crystal  space group  system  experiment  method  remark  result
CaB₂O₄  Cccm  -  CaB2O4 (Pccn): volume = 10.35 Å³/atom (diffraction)  SevenNet-l3i5 (machine-learned potential)  -  volume per atom 10 Å^3/atom
ordered Mg₀.₇₅Cd₀.₂₅Te  P4̄m2  -  -  HSE06  -  volume per atom 34 Å^3/atom
Mg₂ZnAs₂  P3m1  -  -  PBEsol  -  lowest q = 0 optical phonon frequency ν_opt (minus sign if imaginary) 92.73 1/cm; average lattice thermal conductivity at room temperature 1.986 W/m·K; in-plane (⊥ c) lattice thermal conductivity at room temperature 2.234 W/m·K; average lattice thermal conductivity of the isotopically pure crystal at room temperature 2.005 W/m·K
Ta2Mn2Ir3Rh  Fmmm  -  -  PET-OMat-S (machine-learned potential)  -  volume per atom 15 Å^3/atom
SrCuSeF  P4/nmm  lattice fixed to that of SrCuSF  SrCuSeF (P4/nmm): optical gap = 2.8 eV (at an unstated temperature, by optical transmission, on a film)  PBE0  -  calculated E_gap 3.6 eV
CuAu-type NbIr  -  under biaxial strain of -1.6% in the (110) plane  -  N12  without LO-TO splitting  highest-frequency Γ mode without LO–TO splitting 209 1/cm
TaNiAl  Imma  -  -  HSE06  -  average DOS within approximately ±0.2 eV of the Fermi level 0.589 states/eV per atom
TiTa₂Al₄  I4/mmm  -  -  EAM (force field)  -  Hill shear modulus 21.92 GPa; VRH Young's modulus 61.59 GPa; elastic stiffness c11 114.8 GPa; elastic stiffness c12 107.5 GPa; elastic stiffness c13 84.72 GPa; elastic stiffness c33 202.6 GPa
V₂CuGa  Pmmm  -  -  optPBE-vdW  -  volume per atom 13 Å^3/atom
NaLiAl₂Te₄  I4̄  -  -  PBEsol  -  calculated direct gap E_g,dir 2.383 eV
HfZrCu  I4mm  -  -  r2SCAN  -  intrinsic resistivity at 300 K 32 uOhm cm
Rb2TeO3  P321  on the lattice of Cs2TeO3  -  AM05  -  calculated direct gap E_g,dir 3.762 eV